According to GGA-PBEsol, ordered Ga$_{0.5}$Al$_{0.5}$N (space group No. 31) has an average volume per atom of 10.9 Å^3/atom.
At the r2SCAN+rVV10 level, CdLa$_2$O$_2$ (space group No. 69) shows an average volume per atom of 22.5 Å^3/atom.
According to HSE, PtPd$_3$Mn$_4$ (space group No. 123) (remark: not the ground state) has an average volume per atom of 15.5 Å^3/atom.
According to r2SCAN+SOC, TiPdAl (space group P63/mmc) has an average volume per atom of 15.2 Å^3/atom.
At the PET-OMAD-S (machine-learned potential) level, AgCaP (space group No. 194) shows an average volume per atom of 20.1 Å^3/atom. Measurements on AgCaP (P-62m) find a volume of 19.93 Å³/atom (diffraction).
At the HSE level, PtZnTi$_4$ (space group No. 65) shows an average volume per atom of 15.9 Å^3/atom.
At the HSE level, Ru$_3$TiC (space group No. 221) shows an average volume per atom of 12.5 Å^3/atom.
According to HISS, Zn$_2$Ge (space group No. 225) has an average volume per atom of 17.8 Å^3/atom.
At the GFN1-xTB (tight binding) level, Ge$_2$Sn (space group No. 44) shows an average volume per atom of 26.7 Å^3/atom.
According to SevenNet-l3i5 (machine-learned potential), In4AlN2As3 (space group R3m) has an average volume per atom of 22.4 Å^3/atom.
At the GGA-PBEsol level, GaAgMgSe$_2$S (space group No. 1) shows an average volume per atom of 23.8 Å^3/atom.
According to AM05, MgCa$_3$O (space group No. 221) has an average volume per atom of 24.0 Å^3/atom.
According to GGA-PBEsol, Au3Si (space group Pmm2) has an average volume per atom of 16.9 Å^3/atom.
According to HISS+SOC, L12 Co$_3$Ta (space group No. 221) (+2.4% biaxial strain in the (111) plane) has an average volume per atom of 11.8 Å^3/atom. In the lab, unstrained Co3Ta (Pm-3m) shows a volume of 12.36 Å³/atom (diffraction).
According to MACE-MPA-0 (machine-learned potential), HfSn2GeO8 (space group Cmm2) has an average volume per atom of 11.8 Å^3/atom.
According to vdW-DF3-opt2, ordered TiIn$_{0.2}$Al$_{0.8}$ (space group No. 123) has an average volume per atom of 16.5 Å^3/atom.